First-principles data

compound & symmetry & case & theory & remark & V/N [Å³/atom] & observed \\
\hline
B2 AuMg & Pm$\bar{3}$m & +1.2% uniaxial strain along [001] & PET-OMat-S (machine-learned potential) & - & 18.1 & unstrained AuMg (Pm-3m): volume 17.31 Å³/atom (diffraction) \\
Cu1 Ni1 & Pmmn & +1.5% biaxial strain in the (001) plane & MACE-MPA-0 (machine-learned potential) & - & 11.5 & - \\
cubic perovskite SrRuO$_3$ & - & - & vdW-DF-C09 & doubtful & 12.1 & SrRuO3 (Pnma): volume 12.08 Å³/atom (diffraction) \\
α-GaN & - & at 3 GPa & PET-OMat-S (machine-learned potential) & - & 11.6 & GaN (P63mc) at ambient pressure: volume 11.52 Å³/atom (diffraction) \\
Fe4 Si2 Zr1 & P4$_2$/mnm & - & PBE & - & 12.7 & - \\
BaPdNiAs2 & I-4m2 & - & PBEsol & - & 20.5 & - \\
Cd1 Pb1 Ti2 & Pmmm & - & PET-OMAD-S (machine-learned potential) & - & 19.0 & - \\
CuPt-ordered InP$_{0.5}$As$_{0.5}$ & - & -2% biaxial strain in the (0001) plane & GFN1-xTB (tight binding) & - & 26.6 & - \\